- TlTbTe2 (R-3m): r²SCAN+rVV10 (remark: 4f levels left out) bandgap pressure coefficient αP -153 meV/GPa, computed band gap volume deformation potential 5.54 eV, computed change in the smallest direct energy gap per unit volumetric strain 3.79 eV, K 36.2 GPa
- RbFe2Se3 (Cmcm): r²SCAN+rVV10 bandgap pressure coefficient αP -56.4 meV/GPa, computed band gap volume deformation potential 1.21 eV, computed change in the smallest direct energy gap per unit volumetric strain 1.18 eV, slope of ln(magnetic moment) vs. ln(volume) 0.21, K 21.5 GPa
- AgGaTe2 (P-4m2): r²SCAN+rVV10 bandgap pressure coefficient αP 54.9 meV/GPa, computed band gap volume deformation potential -2.71 eV, computed change in the smallest direct energy gap per unit volumetric strain -2.71 eV, K 49.4 GPa [observed: AgGaTe2 (I-42d): bulk modulus 41.2 GPa (by x-ray diffraction under pressure, on a powder)]
- Tl6SI4 (P4/mnc): r²SCAN+rVV10 bandgap pressure coefficient αP -186 meV/GPa, computed band gap volume deformation potential 2.94 eV, computed change in the smallest direct energy gap per unit volumetric strain 2.94 eV, K 15.8 GPa
- AgCuInF6 (C2/c): r²SCAN bandgap pressure coefficient αP -81.1 meV/GPa, computed band gap volume deformation potential 2.92 eV, computed change in the smallest direct energy gap per unit volumetric strain 2.78 eV, slope of ln(magnetic moment) vs. ln(volume) 0.22, K 36.0 GPa
- Ca2YVO6 (P21/c): r²SCAN bandgap pressure coefficient αP 8.7 meV/GPa, computed band gap volume deformation potential -1.37 eV, computed change in the smallest direct energy gap per unit volumetric strain -1.30 eV, K 157 GPa
- Sr4FeMoO8 (C2/m): r²SCAN+U bandgap pressure coefficient αP -0.5 meV/GPa, computed band gap volume deformation potential 0.07 eV, computed change in the smallest direct energy gap per unit volumetric strain 0.06 eV, slope of ln(magnetic moment) vs. ln(volume) 0.12, K 133 GPa
- La2Pd2O5 (P42/m): r²SCAN bandgap pressure coefficient αP 10.3 meV/GPa, computed band gap volume deformation potential -1.47 eV, computed change in the smallest direct energy gap per unit volumetric strain -1.81 eV, K 143 GPa
- Zn2MnO3 (Cc): r²SCAN+U bandgap pressure coefficient αP 2.3 meV/GPa, computed band gap volume deformation potential -0.32 eV, computed change in the smallest direct energy gap per unit volumetric strain -0.32 eV, slope of ln(magnetic moment) vs. ln(volume) 0.09, K 139 GPa
- SiSb (C2/m): r²SCAN+rVV10 bandgap pressure coefficient αP -190 meV/GPa, computed band gap volume deformation potential 3.55 eV, computed change in the smallest direct energy gap per unit volumetric strain 4.44 eV, K 18.6 GPa
- K3NbO(HF2)F5 (C2/c): r²SCAN bandgap pressure coefficient αP -12.4 meV/GPa, computed band gap volume deformation potential 0.32 eV, computed change in the smallest direct energy gap per unit volumetric strain 0.30 eV, K 26.2 GPa
- beta2-Na2ThF6: r²SCAN bandgap pressure coefficient αP 13.9 meV/GPa, computed band gap volume deformation potential -0.78 eV, computed change in the smallest direct energy gap per unit volumetric strain -0.68 eV, K 55.9 GPa
- C14H14N12O6Zn (P-1): r²SCAN+rVV10 bandgap pressure coefficient αP -8.9 meV/GPa, computed band gap volume deformation potential 0.14 eV, computed change in the smallest direct energy gap per unit volumetric strain 0.35 eV, K 15.3 GPa
- MgBeS2 (I-42d): r²SCAN bandgap pressure coefficient αP -37.9 meV/GPa, computed band gap volume deformation potential 2.86 eV, computed change in the smallest direct energy gap per unit volumetric strain 2.86 eV, K 75.4 GPa
- NiSb(PO4)2 (P21/m): r²SCAN+U bandgap pressure coefficient αP -5.4 meV/GPa, computed band gap volume deformation potential 0.30 eV, computed change in the smallest direct energy gap per unit volumetric strain -0.18 eV, slope of ln(magnetic moment) vs. ln(volume) 0.03, K 56.0 GPa
- Mg2CdSe3 (Cc): r²SCAN+rVV10 bandgap pressure coefficient αP 73.0 meV/GPa, computed band gap volume deformation potential -3.77 eV, computed change in the smallest direct energy gap per unit volumetric strain -3.77 eV, K 51.7 GPa
- Ba4Si3Br2 (P21/c): r²SCAN+rVV10 bandgap pressure coefficient αP -16.9 meV/GPa, computed band gap volume deformation potential 0.58 eV, computed change in the smallest direct energy gap per unit volumetric strain 0.63 eV, K 34.2 GPa
- BaTiP2S8 (P-3): r²SCAN bandgap pressure coefficient αP -11.1 meV/GPa, computed band gap volume deformation potential 0.40 eV, computed change in the smallest direct energy gap per unit volumetric strain 0.39 eV, K 35.6 GPa
- half-Heusler NbRhSn: r²SCAN bandgap pressure coefficient αP 1.0 meV/GPa, computed band gap volume deformation potential -0.17 eV, computed change in the smallest direct energy gap per unit volumetric strain -0.10 eV, K 170 GPa
- Sr2AgGaF8 (C2/m): r²SCAN bandgap pressure coefficient αP 15.7 meV/GPa, computed band gap volume deformation potential -0.79 eV, computed change in the smallest direct energy gap per unit volumetric strain -0.91 eV, K 50.4 GPa
- RbDyS2 (R-3m): r²SCAN+rVV10 (remark: 4f levels left out) bandgap pressure coefficient αP -45.0 meV/GPa, computed band gap volume deformation potential 2.23 eV, computed change in the smallest direct energy gap per unit volumetric strain 2.28 eV, K 49.5 GPa
- KCdAu3(CN)6 (P312): r²SCAN bandgap pressure coefficient αP -424 meV/GPa, computed band gap volume deformation potential 6.17 eV, computed change in the smallest direct energy gap per unit volumetric strain 6.17 eV, K 14.6 GPa
- Tl2(C2H2O4)(C2O4) (P21/c): r²SCAN+rVV10 bandgap pressure coefficient αP -42.3 meV/GPa, computed band gap volume deformation potential 1.17 eV, computed change in the smallest direct energy gap per unit volumetric strain 0.75 eV, K 27.6 GPa
- InNb3(PO4)6 (R3): r²SCAN bandgap pressure coefficient αP 43.0 meV/GPa, computed band gap volume deformation potential -2.46 eV, computed change in the smallest direct energy gap per unit volumetric strain -2.60 eV, K 57.4 GPa
- BaMnSn2F8 (P-1): r²SCAN+U+rVV10 bandgap pressure coefficient αP 49.9 meV/GPa, computed band gap volume deformation potential -1.71 eV, computed change in the smallest direct energy gap per unit volumetric strain -1.87 eV, slope of ln(magnetic moment) vs. ln(volume) 0.00, K 34.2 GPa
- SrTe2O6 (P312): r²SCAN bandgap pressure coefficient αP 3.3 meV/GPa, computed band gap volume deformation potential -0.25 eV, computed change in the smallest direct energy gap per unit volumetric strain 0.40 eV, K 76.1 GPa
- tetragonal PbTiO3: r²SCAN bandgap pressure coefficient αP -50.9 meV/GPa, computed band gap volume deformation potential 2.10 eV, K 41.3 GPa [observed: bulk modulus 85.7 GPa (tetragonal perovskite, X-ray diffraction)]
- Rb4OBr2 (I4/mmm): r²SCAN+rVV10 bandgap pressure coefficient αP -27.3 meV/GPa, computed band gap volume deformation potential 0.47 eV, computed change in the smallest direct energy gap per unit volumetric strain 0.47 eV, K 17.2 GPa
- Pr5C2Cl9 (P-1): r²SCAN (remark: 4f levels left out) bandgap pressure coefficient αP -52.4 meV/GPa, computed band gap volume deformation potential 1.89 eV, computed change in the smallest direct energy gap per unit volumetric strain 1.87 eV, K 36.1 GPa
- V2MoO8 (C2/m): r²SCAN bandgap pressure coefficient αP -3.3 meV/GPa, computed band gap volume deformation potential 0.56 eV, computed change in the smallest direct energy gap per unit volumetric strain -2.01 eV, K 168 GPa
- olivine LiMgPO4: r²SCAN bandgap pressure coefficient αP 66.2 meV/GPa, computed band gap volume deformation potential -6.44 eV, computed change in the smallest direct energy gap per unit volumetric strain -6.44 eV, K 97.2 GPa
- Ba2CoInO5 (P21): r²SCAN+U bandgap pressure coefficient αP -28.2 meV/GPa, computed band gap volume deformation potential 2.14 eV, computed change in the smallest direct energy gap per unit volumetric strain 2.17 eV, slope of ln(magnetic moment) vs. ln(volume) 0.10, K 75.7 GPa